niobium disilicide (No. 180), on the lattice of MoSi2 by MACE-MPA-0 (machine-learned potential) -> single-crystal elastic constant C44 155.5 GPa, Hill-averaged Poisson ratio 0.275, aggregate compressional wave velocity V<sub>P</sub> 9.475 km s⁻¹, S-wave velocity of the polycrystalline material 5.280 km s⁻¹, θ<sub>D</sub> from the mean sound velocity 735.6 K; vs measured: unstrained NbSi2 (P6222): Poisson's ratio = 0.18 (295 K, resonant ultrasound), Debye temperature = 608 K (calorimetric, low-temperature specific heat); unstrained NbSi2 (P6422): C44 = 145.3 GPa (single crystal, resonant ultrasound spectroscopy)
α-cristobalite GeO2 (P41212) by PBE+D3(BJ) -> volume per atom 14.6 Å3/atom; vs measured: GeO2 (P42/mnm): volume = 9.23 Å³/atom (diffraction)